How well do first-principles methods describe TbMnO3 (Pnma)?

Electronic dielectric constant: calculated: BLYP 7.29; B3LYP 4.87; PBE+U 6.31; PBE 7.95; HSE06+D3 4.85; HSE06 4.81; PBE0 4.76; revPBE+D3 8.44; r²SCAN+U shifted to the HSE06 gap 5.02; r²SCAN+U with independent particles and r²SCAN+U's gap, on the r²SCAN+U structure 6.08; PBEsol 10.1; revPBE 7.25; r²SCAN+U and HSE06 4.97; PBE+D3 8.75 | experiment: 5.37 (orthorhombic distorted perovskite, single crystal, along b, infrared reflectivity); 5.73 (orthorhombic distorted perovskite, single crystal, along c, infrared reflectivity); 5.4 (orthorhombic perovskite, single crystal, along c, fit to infrared reflectivity); 5.07 (orthorhombic distorted perovskite, single crystal, along a, infrared reflectivity)
Bulk modulus: calculated: r²SCAN+U 174 GPa; r2SCAN 174 GPa | experiment: 188 GPa (orthorhombic distorted perovskite, powder, 298 K, Birch-Murnaghan fit, synchrotron high-pressure XRD)
Volume: calculated: HSE06 11.39 Å³/atom; rVV10 11.7 Å³/atom; PBE 11.6 Å³/atom; r²SCAN+D3 11.24 Å³/atom; r²SCANh 11.32 Å³/atom; rev-vdW-DF2 11.3 Å³/atom; BEEF-vdW 11.81 Å³/atom; r2SCAN 11.34 Å³/atom; PBEsol 11.06 Å³/atom; LDA 10.58 Å³/atom; PBE0 11.39 Å³/atom; B3LYP 11.76 Å³/atom; vdW-DF2 12.27 Å³/atom; SCAN 11.25 Å³/atom | experiment: 11.43 Å³/atom (diffraction); 11.49 Å³/atom (diffraction)
Highest zone-center phonon (calculated without LO-TO splitting): calculated: HSE06 678 cm⁻¹; LDA 617 cm⁻¹; optB86b-vdW 629 cm⁻¹; rev-vdW-DF2 626 cm⁻¹; MS2 664 cm⁻¹; r2SCAN 649 cm⁻¹; PBE+D3 627 cm⁻¹; HSE06+D3 694 cm⁻¹; B3LYP 658 cm⁻¹; r²SCAN+U, harmonic 625 cm⁻¹; PBE 619 cm⁻¹; PBEsol 637 cm⁻¹; PBE0 682 cm⁻¹; PBEsol, harmonic, on the crystal relaxed again in that 539 cm⁻¹ | experiment: 644.4 cm⁻¹ (orthorhombic perovskite, single crystal, 300 K, far-infrared reflectivity); 612.2 cm⁻¹ (powder, polarized micro-Raman at room temperature)
Static dielectric constant: calculated: revPBE+D3 22.2; HSEsol 16.7; PBE0 17.4; r²SCAN+D3, with HSE06's ε∞ 16.9; r²SCAN+rVV10, with HSE06's ε∞ 16.7; HSE06+D3 16.4; r²SCAN+U, with HSE06's ε∞ 16.9; PBEsol 23.2; PBE 23; PBE+U 19.7; r²SCAN, with HSE06's ε∞ 17.3; BLYP 24.2; HSE06 17.5; B3LYP 19.2 | experiment: 16.27 (single crystal, along a, 300 K, infrared reflectivity)